YCuSi (P6₃/mmc) by DFT (r2SCAN) → volume 18.6 Å³ per atom [experiment: volume 18.49 Å³/atom (diffraction)]
Ti₈AsP₃Sb₄ (I4/mmm) by MACE-MPA-0 (machine-learned potential) (remark: without LO-TO splitting) → top optical phonon 332 cm⁻¹
Ba₄Mg₃Li (P4/mmm) by hybrid DFT (HSE06) → volume 42.7 Å³ per atom
barium ozonide (C2/c), +3.6% shear, axes [001] and [010] by DFT-PBEsol → density of states within about 0.4 eV of the Fermi level 0.730 states/eV per atom, energy relative to the unstrained cell 0.996 meV/atom, shear stress 0.655 GPa
UIn (P4/mmm) by PET-OMat-S (machine-learned potential) (remark: without LO-TO splitting) → top optical phonon 136 cm⁻¹
MoMnBr₅ (C2/c) by PBEsol+DMFT → largest lasting moment of a d shell in the paramagnet 4.848 μB, largest instantaneous moment of a d shell 4.864 μB
KZnCoH₆ (P312), P = 10 GPa by DFT (r2SCAN) → mean electron mass 1.23 electron masses
SnGe3Pb6 (I-4m2), +1.5% biaxial strain in the (001) plane by DFT (r2SCAN) → density of states within about 0.2 eV of the Fermi level 0.218 states/eV per atom, energy relative to the unstrained cell 2.320 meV/atom, mean in-plane stress, positive in tension 0.657 GPa
Rh8Cu (I4/mmm) by GAM → density of states within about 0.2 eV of the Fermi level 1.866 states/eV per atom
KCuMnCl₆ (P312) by DFT (LDA) → largest spin moment on one atom 3.431 μB
MgPd₅Al₄ (P4/mmm) by SCAN → density of states within about 0.2 eV of the Fermi level 0.326 states/eV per atom
double perovskite Ba₂ZnMoO₆ by hybrid DFT (HSE06) → calculated smallest direct gap 3.792 eV